Simulation summary

cubic Be$_3$ZnSe$_4$ (P$\bar{4}$3m) / r2SCAN / density ρ: 4.57 g cm⁻³ / energy above the convex hull of competing phases: 25 meV per atom / cohesive energy (E$_{coh}$): 3.76 eV/atom
orthorhombic Al$_2$Se$_2$S (Imm2) / r2SCAN / elastic shear modulus: 22 GPa / Young's modulus: 54 GPa
ilmenite-type VCuO$_3$ (R$\bar{3}$) / r2SCAN+rVV10 (remark: without LO-TO splitting) / highest optical phonon frequency at Γ: 712 cm-1
trigonal Ba$_6$N$_3$Br$_2$Cl (P$\bar{3}$m1) / r2SCAN+rVV10 / bulk modulus K: 45 GPa
trigonal Bi$_2$TbLi$_3$ (P$\bar{3}$m1) / r2SCAN / V/N: 22.7 Å3/atom [expt.: volume 22.48 Å³/atom (200 K, diffraction)]
tetragonal Al$_6$AuSr (P4/mmm) / r2SCAN / formation energy from the elements: -0.34 eV/atom
cubic Mn$_3$Nb$_3$C (Fd$\bar{3}$m) / PBEsol / highest magnetic moment on any atom: 1.17 Bohr magnetons / saturation magnetisation μ_0M_s: 0.35 T / absolute DOS spin polarization at E$_F$: 28 % / energetic preference for ferromagnetism over the lowest-lying alternative ordering: 6 meV per magnetic atom
triclinic MoVFeO$_7$ (P$\bar{1}$) / r2SCAN+U / density ρ: 3.63 g cm⁻³ / energy above the convex hull of competing phases: 7 meV per atom
rhombohedral VAlO$_3$ (R$\bar{3}$) / HSE06 / formation energy from the elements: -2.94 eV/atom
1T-PtS$_2$ / HSE06 / calculated band gap: 1.23 eV [expt.: band gap 0.95 eV (layer-type structure)]
GaTeCl (Pnnm) / HSE06, with r2SCAN's spin-orbit correction / calculated absorber band gap in the cell: 2.87 eV
trigonal Fe$_4$K$_2$O$_7$ (P$\bar{3}$1m) / G₀W₀@HSE06 / G0W0/HSE06 lowest spin-allowed direct bandgap: 4.15 eV / spin splitting of the conduction band edge (HSE06+G0W0): 0.00 eV / E$_g$ (G0W0/HSE06): 4.07 eV / valence band edge spin splitting (HSE06+G0W0): 0.00 eV [expt.: optical gap 1.44 eV (powder, UV-visible diffuse reflectance)]
Y2WO6 (P212121) / G0W0 with the Bethe-Salpeter equation (from r2SCAN) / calculated G0W0+BSE optical gap: 4.16 eV / G0W0-BSE energy of the first direct exciton: 4.22 eV / calculated E$_b$ of the optical-gap exciton: 1.12 eV
(4 1 1)-oriented orthorhombic AlNiCa$_2$O$_5$ surface (Ima2) / r2SCAN / surface energy: 1.45 J m⁻²
cubic V$_2$MnO$_4$ (Fd$\bar{3}$m) / r2SCAN / tensile strain at maximum stress: 28 % / [100] ideal tensile strength: 31.5 GPa
K2ZrO3 (Pnma) / r2SCAN / elastic shear modulus: 25 GPa / Young's modulus: 65 GPa
Zr3Pd4Sb4 (I-42m) / HSE06 with spin-orbit coupling / difference between the direct and fundamental band gaps (HSE06+SOC): 0.41 eV / decrease in the HSE06 bandgap on including SOC: 0.04 eV
(1 0 1)-oriented tetragonal Cu$_2$CsP surface (I4$_1$/amd) / r2SCAN+rVV10 (remark: may be polar) / surface energy: 0.49 J m⁻²
orthorhombic MnBa$_2$O$_4$ (Pnma) / r2SCAN / formation energy from the elements: -2.61 eV/atom
Ag2HgGeSe4 (I-42m) / the RPA on the bulk modulus (on r2SCAN's orbitals) / bulk modulus K calculated within the RPA: 56 GPa
Y2Ir (Pnma) / r2SCAN / density ρ: 8.37 g cm⁻³ / energy above the convex hull of competing phases: 27 meV per atom / cohesive energy (E$_{coh}$): 5.86 eV/atom / density of states at the Fermi energy: 1.00 per eV per atom
monoclinic ZrYF$_7$ (P2$_1$) / r2SCAN / net magnetization: 0.00 μB per atom
Mn2O(BO3) (P21/c) / r2SCAN+U / net magnetization: 0.00 μB per atom
CrAlB (Cmcm) / r2SCAN+DMFT at 600 K with a fixed double counting, paramagnetic / gap in the paramagnetic DMFT spectral function: 0.0 eV / m*/m$_{band}$ (DMFT): 1.22
tetragonal BeMgSi$_2$Sb$_4$ (I$\bar{4}$) / diffusion Monte Carlo on cohesion (with LDA's fixed nodes, against r2SCAN) / diffusion Monte Carlo correction to the cohesive energy: -0.01 eV/atom
cubic Ni$_4$Cu$_3$NaO$_{12}$ (Im$\bar{3}$) / r2SCAN+DMFT at 600 K, paramagnetic / m*/m$_{band}$ (DMFT): 1.45 / DMFT electronic specific heat coefficient per formula unit: 30.8 mJ/(mol K²) / largest unscreened (instantaneous) local moment along one axis within DMFT: 1.23 Bohr magnetons / maximum single-axis long-lived local moment of the paramagnetic phase from DMFT: 0.26 Bohr magnetons / gap in the paramagnetic DMFT spectral function: 0.0 eV
orthorhombic Sn$_8$CoY$_4$ (Pmm2) / r2SCAN / highest magnetic moment on any atom: 0.71 Bohr magnetons / saturation magnetisation μ_0M_s: 0.00 T / absolute DOS spin polarization at E$_F$: 0.00 % / energetic preference for ferromagnetism over the lowest-lying alternative ordering: -11 meV per magnetic atom
HfMoN2 (P4/mmm), (210) surface / r2SCAN (remark: perhaps lowered by a distortion) / surface energy: 1.70 J m⁻²
(0 0 1)-oriented monoclinic S$_2$N$_2$ surface (P2$_1$/c) / r2SCAN+rVV10 / surface energy: 0.19 J m⁻²
hexagonal NiLaSb (P6$_3$/mmc) / LDA / elastic shear modulus: 35 GPa / Young's modulus: 95 GPa
shirokshinite (Mg$_2$NaKSi$_4$O$_{10}$F$_2$), (0 0 1) surface / r2SCAN / valence band maximum below the vacuum level: 6.11 eV
(1 1 0)-oriented tetragonal MnCuTeO$_6$ surface (P4$_2$nm) / r2SCAN / electron work function: 6.80 eV